Computed values

Crystal, Symmetry, System, Theory, Remark, Result, experiment
Rb2AcOsO6, Fm-3m, -, SCAN+rVV10, -, D(E) averaged from about 0.4 eV below to about 0.4 eV above EF 0.496 states/eV per atom, -
orthorhombic FeNi2Pt3, "Cmmm, No. 65", "neutral Vac(Ni) (site 2 of 3), 36-atom cell", PBEsol, -, D(E) averaged from about 0.4 eV below to about 0.4 eV above EF 1.250 states/eV per atom; spin polarization near EF -29.01 %; M_tot per cell 31.41 Bohr magnetons; highest spin moment of any atom 3.060 Bohr magnetons, -
Na2TlBiI6, R3, "neutral H interstitial, 30-atom cell", r²SCAN+D3(BJ), -, M_tot per cell 1 Bohr magnetons; highest spin moment of any atom 0.441 Bohr magnetons, -
Na2O, P42/mnm, -, r²SCAN, -, mean atomic volume 16.3 Å³/atom, Na2O (Fm-3m): volume = 14.25 Å³/atom (diffraction)
rhombohedral AuSbSn2, "R-3m, No. 166", "(11-20)-oriented surface, 8.4 Å film", LDA (VWN), doubtful: it includes the strain energy of another functional's geometry, surface energy σ 0.69 J/m2, -
tetragonal B2LaNRh2, "I4/mmm, No. 139", -, HSE06, -, calculated band gap 0.00 eV, -
InGa3AsSb3, R3m, "(11-20) surface, 8.6 Å film", HSE06, -, CBM depth below vacuum 3.70 eV, -
tetragonal Ag2BGaO4, "I-4, No. 82", -, r²SCAN, -, lattice parameter a 4.894 Å; unit-cell edge length c 7.507 Å, -
rhombohedral Ba3NiO4, "R-3c, No. 167", -, SCAN+rVV10, -, magnetic moment 0.25 μB per atom, -
tetragonal Cu3Pt4Sn, "I4/mmm, No. 139", "(100)-oriented surface, 4.0 Å film", r²SCAN, -, average distance from each atom to its closest neighbor 2.589 Å; vertical distance between the film's topmost and bottommost nuclei 2.892 Å; min. internuclear distance 2.557 Å, -
orthorhombic Ni2PtRu3, "Pmma, No. 51", "(100)-oriented surface, 5.6 Å film", HSEsol, -, calculated band gap 0.00 eV, -
InAlS3, Cmc21, "sheet, 3 layers", r²SCAN+rVV10, -, E_vac − E_VBM 7.13 eV, -
tetragonal Au4CaPd2, "I4/mmm, No. 139", -, r²SCAN, -, D(E) averaged from about 0.4 eV below to about 0.4 eV above EF 0.337 states/eV per atom, -
monoclinic CoFe3Ti12, "C2/m, No. 12", -, r²SCAN, -, calculated band gap 0.00 eV, -
HfSnSe4, P21/m, "sheet, 2 layers", rev-vdW-DF2, -, CBM depth below vacuum 5.45 eV, -
cubic IrTiV2, "F-43m, No. 216", "neutral Ti(V) (next to 4 Ti and 4 V), 32-atom cell", vdW-DF2, -, D(E) averaged from about 0.4 eV below to about 0.4 eV above EF 0.880 states/eV per atom, -